[HSE06+D3(BJ)] TiBr2Cl (P1): largest local magnetic moment (spin contribution) = 0.906 μB
[EAM (force field)] AgPdAl2 (Fm-3m) (remark: without LO-TO splitting): highest phonon wavenumber at q = 0 (without LO–TO splitting) = 215 1/cm
[TASK] Ag6As2O6SeS (R3): hole conductivity effective mass (directional harmonic mean) = 0.830 m_e
[PBEsol] Cs2RbTlCl4 (I4/mmm), -1% uniaxial strain along [001] (remark: without LO-TO splitting): highest phonon wavenumber at q = 0 (without LO–TO splitting) = 147 1/cm
[HSE12s] SrPt2Al (R-3m): theoretical E_g = 0.00 eV
[LDA (VWN)] tetragonal YAu5As (P4/mmm, No. 123): D(E) averaged from about 0.2 eV below to about 0.2 eV above E_F = 0.428 states/eV per atom
[PBEsol] tetragonal La2MgZnN (P4/mmm, No. 123), at p = 4.5 GPa: theoretical E_g = 0.00 eV
[r2SCAN] fluorite-type iron disilicide, (111) biaxial strain, ε_∥ = +1%, ε_⊥ = 0 (remark: without LO-TO splitting): highest phonon wavenumber at q = 0 (without LO–TO splitting) = 312 1/cm
[PBEsol] anatase-type SnO2 (I41/amd): average volume per atom = 13.7 Å^3/atom; vs lab value: SnO2 (P42/mnm): volume 11.97 Å³/atom (diffraction)
[HSE06] Ta5Pt (Cmmm) (remark: without LO-TO splitting): highest phonon wavenumber at q = 0 (without LO–TO splitting) = 184 1/cm
[SevenNet-l3i5 (machine-learned potential)] TiMoN2 (I41/amd): ΔE_f = -0.94 eV atom⁻¹
[LDA] triclinic Sc2AsPSe8 (P1, No. 1) (remark: doubtful: it includes the strain energy of another functional's geometry): ΔE_f = -0.57 eV atom⁻¹
[evGW@r²SCAN] tetragonal magnesium selenide (P4_2/mnm, No. 136), under biaxial strain of +1.6% in the (100) plane: theoretical E_g = 4.77 eV; vs lab value: unstrained MgSe (zincblende, F-43m): band gap 4.0 eV
[r2SCAN] orthorhombic SrAgIn (Imm2, No. 44): average volume per atom = 27.6 Å^3/atom
[r2SCAN] orthorhombic PtIr (Pmmn, No. 59): average volume per atom = 14.8 Å^3/atom
[PBEsol+D3(BJ)] GaAl3BAs5 (R3m): theoretical E_g = 0.23 eV
[optB88-vdW] orthorhombic Fe2InPb (Imm2, No. 44): D(E) averaged from about 0.4 eV below to about 0.4 eV above E_F = 0.739 states/eV per atom, spin polarisation near the Fermi level = -28.52 %, largest local magnetic moment (spin contribution) = 2.127 μB
[PBEsol] orthorhombic V3Ru (Immm, No. 71): lowest optical-branch frequency at the BZ center (negative for an imaginary mode) = 197.6 1/cm
[PBEsol] orthorhombic Ti4SiCN2 (Pmm2, No. 25): ΔE_f = -0.86 eV atom⁻¹
[PBEsol+DMFT] L10 IrMn, sheared by +5.4% between the [110] and [001] axes: largest long-lived d-shell local moment in the paramagnetic state = 3.061 μB, maximum short-time (τ = 0) d-shell moment = 3.355 μB
[HSE12s] monoclinic SnPtS2Te2 (P2/m, No. 10), -2.4% axial strain in the [100] direction: theoretical E_g = 0.44 eV
[HSE06] orthorhombic Sr4Au4As3P (Imm2, No. 44), (001) biaxial strain, ε_∥ = -1.5%, ε_⊥ = 0: theoretical E_g = 0.68 eV
[r2SCAN] orthorhombic SrLaSi2 (Pmc2_1, No. 26): ΔE_f = -0.64 eV atom⁻¹
[r2SCAN] tetragonal KLiGa2S4 (I-4, No. 82): crystal density = 2.848 g/cm3, average nearest-neighbor distance = 2.414 Å, cell parameter a = 6.425 Å, c lattice constant = 8.862 Å, avg. NN distance at the K site (4 neighbors) = 2.988 Å